monoclinic AlAu6Si in #4 was studied in DFT-r2SCAN, where its theoretical band-gap energy equals 0.00 eV.

B27 titanium monosilicide was studied in DFT-r2SCAN, where its shear modulus μ equals 106 GPa and its E-modulus equals 259 GPa. Measurements on it find a Young's modulus of 255 GPa (polycrystal, nanoindentation at 50 mN).

sellaite (magnesium fluoride) was studied in derived from diffusion Monte Carlo on cohesion (with LDA's fixed nodes) and from the RPA on formation and cohesion (on r2SCAN's orbitals), where its RPA underestimation of the cohesive energy equals 0.21 eV/atom.

Nb5CdGa3 in P63/mcm was studied in r2SCAN+rVV10, where its ΔHf equals -0.22 eV/atom.

tetragonal CaFeIrSi2 in #119 (double counting: fixed, bands: r2scan, kelvin: 600) was studied in r2SCAN+DMFT at 600 K with a fixed double counting, paramagnetic, where its energy gap from paramagnetic DMFT equals 0.0 eV, its mass renormalisation factor within DMFT equals 1.48, its DMFT Sommerfeld coefficient Cel/T per formula unit equals 11.8 mJ/(mol K²), its max. long-lived local moment mz (DMFT, PM phase) equals 0.57 μB and its largest instantaneous local magnetic moment along one axis from DMFT equals 1.76 μB.

Within DFT-r2SCAN, tetragonal IrO6YZr in #107 is found to have a ρ of 7.87 g cm⁻³, an energy above the lowest-energy combination of other phases of 173 meV atom⁻¹ and an E_coh per atom of 6.27 eV/atom.

Hf3O4H4 in P21/m was studied in DFT-r2SCAN, where its B0 equals 200 GPa.

tetragonal Co2IrMn in #123 was studied in DFT-r2SCAN, where its ΔHf equals -0.09 eV/atom.

Within DFT-PBEsol, the (10-10) hexagonal Co3Sc2Si surface in #194 (spin-unpolarized) is found to have a work function Φ of 3.62 eV.

monoclinic Cs3Pb2RbSiSn in #9 (start: r²SCAN) was studied in derived from DFT (r2SCAN), where its Eg (r2SCAN starting point of G0W0) equals 1.06 eV.

monoclinic F18Ge2NNaOTi2 in #4 was studied in DFT-r2SCAN, where its cell volume per atom equals 13.6 Å³ per atom.

MnPdBe in P4/mmm was studied in DFT-r2SCAN, where its shear modulus μ equals 81 GPa and its E-modulus equals 202 GPa.

trigonal Cs3Sb2Br9 in P-3m1 was studied in DFT-HSE06, where its net magnetization equals 0.00 Bohr magnetons per atom.

Within r2SCAN+DMFT at 600 K with a fixed double counting, Ta3Mo12Co in Pm-3m (double counting: fixed, bands: r2scan, kelvin: 600) is found to have a magnetic-ion contribution to the states at the poorer edge of the DMFT gap (0 if there is no gap or a wide band sets it) of 0.00 %.

Within G0W0 with the Wannier-Mott model (from r2SCAN), triclinic CaCd3Na4O10Zr2 in #1 is found to have a lowest G₀W₀-BSE excitation energy at Q = 0 of 3.91 eV.

Within DFT-r2SCAN, monoclinic As2Ca3Mg2S2 in #11 is found to have a ρ of 3.04 g cm⁻³, an energy above the lowest-energy combination of other phases of 31 meV atom⁻¹ and an E_coh per atom of 4.06 eV/atom.